According to GGA-PBEsol, a Si-on-W substitution in wolframite-type magnesium tungstate (sublattice concentration 1/4) has a unit-cell edge length a of 4.623 angstrom, a unit-cell edge length b of 5.625 angstrom, a lattice constant c of 4.897 angstrom, a ⟨d_NN⟩ (dopant site, 6-fold coordination) of 1.793 angstrom and a per-atom volume change ΔV/V_0 of -2.946 %. According to rev-vdW-DF2, a two-dimensional crystal of orthorhombic BaSeS (space group Cmcm, no. 63) (1 ML) has an ionization potential of 4.94 eV. At the MEAM (force field) level, orthorhombic Al3Ni5 (100) (space group Pbam, no. 55) (film 9.9 angstroms in thickness) shows a surface energy σ of 1.91 J/m². According to HSE12s, trigonal RuV2 (0001) (space group P-3m1, no. 164) (film 13.3 angstroms in thickness) has a workfunction of 4.05 eV. According to GGA-PBEsol, monoclinic Zn3MgS3Te (space group Pm, no. 6) has a calculated largest eigenvalue gap in the neighborhood of the Fermi level of 1.152 eV and a calculated E_gap (HOMO-LUMO) of 1.152 eV. According to r2SCAN+D3(BJ)-ATM, S substituting for Cl in K3YCl6 (space group R-3) (1 in 24) has a total magnetic moment per cell of 1 Bohr magnetons and a highest spin moment of any atom of 0.738 Bohr magnetons. At the GW (G0W0@r2SCAN) level, a Te-on-S substitution (next to 1 Cu, 2 In and 1 Sn) in orthorhombic SnInCuS4 (space group Imma, no. 74) (sublattice concentration 1/16) shows a calculated largest eigenvalue gap in the neighborhood of the Fermi level of 0.738 eV and a calculated E_gap (HOMO-LUMO) of 0.738 eV. Experiment gives undoped SnInCuS4 (alloy, Fd-3m) a band gap of 1.58 eV (80 K, photoluminescence). According to GGA-PBEsol, cubic PtPS (space group P2_13, no. 198) has an atomic volume of 16.2 Å^3/atom. According to r2SCAN+SOC, a Hf-on-Ca substitution in rhombohedral Ga4Pd2RuCa (space group R-3m, no. 166) (sublattice concentration 1/4) has an electronic density of states near the Fermi level (within about 0.4 eV) of 0.372 states/eV per atom. At the HSE level, tetragonal Fe2YGeP (100) (space group I4mm, no. 107) (film 7.7 angstroms in thickness) shows an electronic density of states near the Fermi level (within about 0.2 eV) of 0.237 states/eV per atom, a spin polarization near E_F of 60.44 % and a highest spin moment of any atom of 2.757 Bohr magnetons. At the SOGGA level, a thin (10-11)-oriented layer of ZrGe2O6 (around 12 Å in thickness, indices relative to the ordered structure's axes, outermost O exchanged for Se) shows an ionization potential of 6.03 eV. According to GGA-PBEsol, neutral antisite Cl on the Br sublattice in cubic ordered LiCl0.75Br0.25 (space group Pm-3m, no. 221) (pure-element reservoirs, 32-atom supercell) has a formation energy of -0.52 eV. According to r2SCAN+D4, the neutral F interstitial in monoclinic ordered Mg0.5Zn0.5O (space group P2/m, no. 10) (supercell of 32 atoms) (remark: doubtful) has a calculated largest eigenvalue gap in the neighborhood of the Fermi level of 0.472 eV. In experiments on Mg0.5Zn0.5O (alloy), the band gap is 4.5 eV (film). According to v2-sregTM, monoclinic Sn5Te6 (110) (space group C2/m, no. 12) (film 6.2 angstroms in thickness) has an electronic density of states near the Fermi level (within about 0.2 eV) of 0.442 states/eV per atom. At the r²SCAN level, UBi2O6 (space group P-3m1) shows a calculated electronic band gap of 1.61 eV. At the r²SCAN level, Lu3ScH4O4Se4 (space group Cm) shows an average electron effective mass of 1.54 m_0. According to PET-OMAD-S (machine-learned potential), Sc substituting for Mg in MgB4 (space group Pnma) (1 in 8) has an energy of substitution of -1.52 eV. At the r2SCAN+SOC level, monoclinic Au6HfMg5 (space group C2/m, no. 12) shows an electronic density of states near the Fermi level (within about 0.4 eV) of 0.345 states/eV per atom. According to GGA-PBEsol, the (11-20) surface of Sn4GeTe5 (space group R-3m) (8.8 Å film) has a surface energy σ of 0.32 J/m². At the HSE level, trigonal Cd3MgSTe3 (11-20) (space group P3m1, no. 156) (film 11.1 angstroms in thickness) shows an ionization potential of 5.83 eV. According to r2SCAN-L, the (010) facet of orthorhombic BaMgF4 (barium magnesium fluoride) (space group Cmcm, no. 63) (film 21.6 angstroms in thickness) has an ionization potential of 8.13 eV. According to EAM (force field), monoclinic Ni6Pt3Pd (space group Pm, no. 6) has a G_VRH of 53.33 GPa, a VRH-averaged elastic modulus E of 146.9 GPa, a largest normal-mode wavenumber at the simulation cell's Brillouin-zone center of 282.2 cm⁻¹, a mixing enthalpy with respect to Pm Pt2Ni3 and Pm Pd2Ni3 of 3.424 meV per atom, an isotropic Poisson ratio (VRH) of 0.378 and a polycrystalline P-wave velocity of 4.379 km s⁻¹. At the SOGGA level, rhombohedral SnPb4SeTe4 (space group R-3m, no. 166) (remark: doubtful) shows an average electron effective mass of 0.12 m_0. According to GGA-PBEsol, a Pt-on-Zr substitution in tetragonal BaZrO3 (barium zirconate) (space group I4/mcm, no. 140) (sublattice concentration 1/8) has an energy of substitution of 8.57 eV. According to r²SCAN, the (110) surface of Co2Pt (space group I4/mmm) (9.3 Å film) has a workfunction of 4.79 eV. According to LDA, rhombohedral Zn4CdSe2Te3 (11-20) (space group R3m, no. 160) (film 8.4 angstroms in thickness) (remark: doubtful: it includes the strain energy of another functional's geometry) has a surface energy σ of 0.34 J/m². According to r²SCAN, a Zn-on-Ru substitution in tetragonal Ru2Ca2O7 (space group I4_1/amd, no. 141) (sublattice concentration 1/8) has an energy of substitution of 1.55 eV. According to r2SCAN+D3(BJ)-ATM, hexagonal In3CuAg3 (10-11) (space group P6_3/mmc, no. 194) (film 7.6 angstroms in thickness) has a surface energy σ of 0.92 J/m². According to MACE-MPA-0 (machine-learned potential), hexagonal Ga2Cu3Sc (space group P6_3/mmc, no. 194) has a K_0 of 101 GPa. According to r2SCAN+SOC, a Hg-on-Zn substitution in rhombohedral ZnMg5 (space group R32, no. 155) (sublattice concentration 1/8) (remark: doubtful: it includes the strain energy of another functional's geometry) has an energy of substitution of -0.66 eV. According to GGA-PBEsol, tetragonal Cu2PtFe (110) (space group P4mm, no. 99) (film 5.7 angstroms in thickness) has an electronic density of states near the Fermi level (within about 0.2 eV) of 0.683 states/eV per atom, a spin polarization near E_F of -40.76 % and a highest spin moment of any atom of 3.040 Bohr magnetons. At the SevenNet-0 (machine-learned potential) level, an Al-on-Si substitution (next to 3 Ge and 1 Si) in monoclinic ordered Si0.5Ge0.5 (space group Cm, no. 8) (sublattice concentration 1/18) shows an energy of substitution of 0.11 eV.